* Sn2GeTe3 (#164), under biaxial strain of -1% in the (11-20) plane: r²SCAN (remark: doubtful) strain energy 2.021 meV/atom
* Ag (silver): PBEsol+SOC near-Fermi-level density of states (DOS, window half-width ≈ 0.2 eV) 0.263 states/eV per atom, average band velocity magnitude at E_F 14.17 10⁵ m/s
* CoNi2Mn (#156): MEAM (force field) G_Hill 74.91 GPa, Young's modulus (Voigt–Reuss–Hill average) 197.6 GPa, c11 295.4 GPa, c12 137.2 GPa, c13 117.5 GPa, c33 303.6 GPa
* Ge3Si5 (#38), under biaxial strain of +1% in the (100) plane: HSE06@PBE calculated electronic band gap 0.86 eV
* SnPtLa (#62), same cell size and shape as CePtSn: GGA-PBE near-Fermi-level density of states (DOS, window half-width ≈ 0.4 eV) 0.609 states/eV per atom
* BiIn3Pd8 (#187): MACE-MPA-0 (machine-learned potential) (remark: without LO-TO splitting) highest phonon wavenumber at q = 0 (without LO–TO splitting) 174 cm-1
* La2TiGaS6 (Fm-3m): GGA-PBEsol theoretical density 4.787 g/cm³, average distance from each atom to its closest neighbor 2.524 Å, lattice parameter a 9.343 Å, mean Ga-site bond distance (CN = 6) 2.328 Å
* ZnO (zinc oxide), under biaxial strain of -2.4% in the (0001) plane: Tersoff (force field) frequency of the lowest Γ-point optical mode (negative values denote imaginary frequencies) -73.09 cm-1
* MoWS2Se2 (#187), under biaxial strain of -3% in the (0001) plane: PBE+D3(BJ) calculated lowest direct band-gap energy E_dir 1.127 eV; vs measured: MoWS2Se2 (alloy, P63/mmc): optical gap = 1.74 eV (nanostructure, UV-Vis absorbance)
* FeNiV2O8 (C2/m): PBE+U formation energy per atom -1.86 eV per atom
* V2Se3Te (#156): PBE+D3(BJ) near-Fermi-level density of states (DOS, window half-width ≈ 0.2 eV) 0.590 states/eV per atom, spin polarization around the Fermi energy -1.54 %, maximum atom-resolved spin moment 0.730 μ_B, Drude plasma energy ħω_p averaged over directions 2.936 eV, Drude plasma frequency for light polarized in the basal plane 3.478 eV, product of resistivity and electron mean free path, averaged over directions 21.01 10⁻¹⁶ Ω m²
* HfMoCN (P3m1): PBE+SOC near-Fermi-level density of states (DOS, window half-width ≈ 0.2 eV) 0.366 states/eV per atom, average band velocity magnitude at E_F 3.796 10⁵ m/s
* GaInSe2, two-dimensional crystal, +0.8% uniaxial strain along the shortest lattice vector: HSE03 (remark: doubtful) E_vac − E_CBM 4.24 eV
* Sn8AgAu (#21), under biaxial strain of -0.75% in the (001) plane: SevenNet-l3i5 (machine-learned potential) V/N 26.4 Å3/atom
* MoW3O12 (#75): GGA-PBE lattice parameter a 5.291 Å, theoretical density 6.130 g/cm³, average distance from each atom to its closest neighbor 1.823 Å, min. Mo–1NN distance 1.722 Å, maximum first-shell bond length around molybdenum 1.905 Å
* L10 NiFe: LDA (VWN) near-Fermi-level density of states (DOS, window half-width ≈ 0.2 eV) 0.677 states/eV per atom, spin polarization around the Fermi energy -24.55 %, maximum atom-resolved spin moment 2.468 μ_B; vs measured: Fe0.5Ni0.5 (alloy, Fm-3m): ordered moment = 2.54 μB (single crystal, for Fe, 300 K, disordered, neutron scattering)